Calculated properties

- rocksalt tin arsenide (space group Fm-3m): DFT (PBEsol) bulk modulus B_0 74 GPa
- tantalum phosphide (space group P-6m2): PET-OMat-S (machine-learned potential) bulk modulus B_0 197 GPa [lab value: TaP (I41md): bulk modulus 225 GPa (synchrotron XRD in a diamond anvil cell)]
- barium indium niobate (space group Amm2): SevenNet-0 (machine-learned potential) bulk modulus B_0 100 GPa
- zirconium (space group Fm-3m): DFT (PBEsol) bulk modulus B_0 97 GPa [lab value: Zr (P63/mmc): bulk modulus 89.8 GPa]
- Ta2WN3 (space group P3): MACE-MPA-0 (machine-learned potential) bulk modulus B_0 290 GPa
- LaScIn6 (space group P4/mmm): SevenNet-l3i5 (machine-learned potential) bulk modulus B_0 52 GPa
- TaSnSi (space group P3212): PET-OMat-S (machine-learned potential) bulk modulus B_0 139 GPa
- HfCo2 (space group Fd-3m): DFT (PBEsol) (remark: doubtful) bulk modulus B_0 192 GPa [lab value: bulk modulus 167 GPa]
- AlB2-type VB2 (space group P6/mmm): DFT (PBEsol) bulk modulus B_0 300 GPa [lab value: bulk modulus 286 GPa]
- rocksalt cadmium sulphide (space group Fm-3m): MACE-MPA-0+D3(BJ) (machine-learned potential) bulk modulus B_0 82 GPa [lab value: CdS (wurtzite, P63mc): bulk modulus 62 GPa (298 K)]
- Sn2GePb (space group Pmm2): PET-MAD-S 1.6 (machine-learned potential) bulk modulus B_0 42 GPa
- YGaAlN3 (space group P3m1): DFT (PBEsol) (remark: doubtful: the cell is unstable against strain in DFT) bulk modulus B_0 204 GPa
- Co9Mn5 (space group P3m1): PET-OMat-S (machine-learned potential) bulk modulus B_0 71 GPa
- TaNbC (space group P3m1): MACE-MPA-0 (machine-learned potential) bulk modulus B_0 259 GPa
- Ti4Ge3C (space group Pm): PET-OMAD-S (machine-learned potential) bulk modulus B_0 107 GPa
- Ge3C (space group P63mc): GFN1-xTB (tight binding) bulk modulus B_0 93 GPa
- NbRu2Mo (space group P4mm): PET-OMat-S (machine-learned potential) bulk modulus B_0 216 GPa
- Sn2SeO3 (space group R-3m): DFT (PBEsol) bulk modulus B_0 77 GPa
- TaW3S8 (space group Pmm2): GFN1-xTB (tight binding) bulk modulus B_0 63 GPa
- Pb5STe4 (space group I4/mmm): PET-MAD-S 1.6 (machine-learned potential) bulk modulus B_0 40 GPa
- Ga2AlP2As (space group Imm2): DFT (PBEsol) bulk modulus B_0 80 GPa
- α-cristobalite SiO2 (space group P41212): DFT (r2SCAN) bulk modulus B_0 15 GPa [lab value: bulk modulus 11.5 GPa (single crystal, X-ray diffraction under pressure)]
- Na3CuI4 (space group P-43m): DFT (PBE) bulk modulus B_0 14 GPa
- AgAuSc2O4 (space group P-6m2): DFT (PBEsol) bulk modulus B_0 144 GPa
- KLaSn2O6 (space group Fm-3m): MACE-MPA-0 (machine-learned potential) bulk modulus B_0 144 GPa
- ordered Sn1.5Ge1.5N4 (space group R3): PET-OMat-S (machine-learned potential) bulk modulus B_0 123 GPa
- MgCuP (space group Pnma): MACE-MPA-0 (machine-learned potential) bulk modulus B_0 99 GPa
- alpha-quartz germania (space group P3221): DFT (PBE) bulk modulus B_0 37 GPa [lab value: bulk modulus 30.5 GPa (quartz)]
- Li4GeCS6 (space group Cm): PET-MAD-S 1.6 (machine-learned potential) bulk modulus B_0 28 GPa
- ordered Ga0.25Sc0.75N (space group P-43m): DFT (PBE) bulk modulus B_0 143 GPa
- Nb2HfN3 (space group C2/m): PET-MAD-S 1.6 (machine-learned potential) bulk modulus B_0 248 GPa
- Zr2NiAuIn (space group Cmmm): PET-OMat-S (machine-learned potential) bulk modulus B_0 122 GPa